Calculated properties

RhPd, (11-20) film, about 10 Å thick, with Au for the outermost Pd by DFT-PBEsol -> mean distance to the closest neighbouring atom 2.626 Å, thickness between the outermost atoms 8.359 Å, substituent–host NN distance in the slab 2.697 Å
Mn2Ag2AsS6 (No. 12), (110) surface, 10.1 Å film by DFT-PBEsol (remark: not the ground state) -> vacuum work function 4.95 eV
sulvanite-type Cu3VTe4 (P-43m) by DFT-r2SCAN -> a 5.905 Å; vs measured: a = 5.859 Å (powder)
Ag5Cu4 (I4/mmm), (101) surface, 11.3 Å film by DFT-r2SCAN -> vacuum work function 4.21 eV
vanadium trichloride (No. 148), sheet, 1 layer by MACE-MPA-0 (machine-learned potential) (remark: doubtful: it includes the strain energy of another functional's geometry) -> ΔEf -1.36 eV/atom
zirconium oxide (No. 12), neutral Zr-site vacancy (site 2 of 2), 36-atom cell, O-rich by MACE-MPA-0 (machine-learned potential) -> formation energy 5.20 eV
TaMo15 (No. 221) by DFT-r2SCAN -> a 6.317 Å
VTa3NbC5 (R3m) by PBEsol+DMFT -> largest long-lived d-shell local moment in the paramagnetic state 0.176 μB, max. instantaneous d moment 1.766 μB
Mg2ZrRh (P4mm), (110) surface, 9.2 Å film by DFT-HSE06 -> vacuum work function 3.83 eV
HfZr2S3Se3 (Cm) by HSE06+D3 -> calculated electronic band gap 1.28 eV
Al2GeSe (No. 122), (110) surface, 4.1 Å film by PET-OMAD-S+D3(BJ) (machine-learned potential) -> specific surface energy 0.82 J/m2
HfMnO4 (No. 13), (010) surface, 10.3 Å film by DFT-HSE06 (remark: not the ground state) -> calculated electronic band gap 2.63 eV
TaNb2W4Mo (No. 47), neutral antisite Mo on the Ta sublattice, 32-atom cell, from the pure elements by r2SCAN+SOC -> formation energy -0.03 eV
ordered Ta0.5Nb0.5W0.5Mo0.5 (No. 216), (110) surface, 6.8 Å film by DFT-r2SCAN -> electronic DOS in a window of about ±0.2 eV centered on the Fermi energy 0.970 states/eV per atom
Ti2MoBi (P4/mmm), neutral Bi vacancy, 32-atom cell, from the pure elements by DFT-r2SCAN -> formation energy 1.13 eV
ordered CaZn2In1.5Ga0.5 (No. 115), neutral antisite Ca on the In sublattice (5-fold site), 30-atom cell, from the pure elements by DFT-PBEsol (remark: doubtful: a reported test of magnetic order or of stability may not show what is said of it) -> formation energy 0.43 eV